| Crystal | Symmetry | Functional | Remark | Result | measured |
|---|---|---|---|---|---|
| CaSc2O4 | Cmce, No. 64 | r2SCAN with the gap of HSE06, with independent particles | - | film's extinction coefficient k at 193 nm 0.12; film's refractive index n at 193 nm 2.60 | - |
| ScPb | I4_1/amd, No. 141 | the Boltzmann equation for a metal (on r2SCAN's electron-phonon coupling, with PBEsol's spin-orbit correction) | - | mean free path of electrons at 300 K in r2SCAN, with any correction for spin-orbit coupling 11.6 nm; phonon-limited resistivity at 300 K in r2SCAN, with any correction for spin-orbit coupling 32.75 μΩ cm; resistivity at 300 K of a square wire 8 nm wide in r2SCAN, with any correction for spin-orbit coupling 75.1 μΩ cm; Drude lifetime of the electrons at 300 K in r2SCAN, with any correction for spin-orbit coupling 23.0 fs; ratio of the highest to the lowest resistivity by direction in r2SCAN, with any correction for spin-orbit coupling 1.38; phonon-limited resistivity at 300 K along the best direction in r2SCAN, with any correction for spin-orbit coupling 29.74 μΩ cm | - |
| ScHf | P-6m2, No. 187 | r2SCAN | - | net moment 0.0 μB per atom | - |
| PrAsO4 | I4_1/amd, No. 141 | r2SCAN | 4f moments left out | net moment 0.0 μB per atom | - |
| NbCrGe | P-62m, No. 189 | r2SCAN+rVV10 | - | bulk modulus 146 GPa | - |
| Sc6As5S | C2/m | isotropic Eliashberg theory in r2SCAN | - | superconducting temperature by isotropic Eliashberg theory 0.0 K | - |
| InSiS3 | R-3, No. 148 | HSE06+D3 | - | energy of formation -0.7 eV per atom | - |
| CsNbSBr4 | C2, No. 5 | G0W0 with the Bethe-Salpeter equation (from r2SCAN) | estimated for the indirect exciton, with the direct one at 2.36 eV | calculated optical gap by G0W0 and the Bethe-Salpeter equation 2.29 eV | - |
| AgCd2AlSe4 | I-42m, No. 121 | an optimally tuned hybrid (PBE-based) | - | tuned share of exact exchange at short range 35.2 %; spread of the Wannier function that it's tuned on 2.80 Å² | - |
| CeRh2Si(170) | Cmcm, No. 63 | r2SCAN | - | work function 3.7 eV | - |
| Sr7Tl3N2 | Cmmm | r2SCAN | - | volume 30 Å³ per atom | - |
| hexagonal BaAl2O4 | P6_3, No. 173 | r2SCAN | - | volume 15 Å³ per atom | volume 14.95 Å³/atom (diffraction) |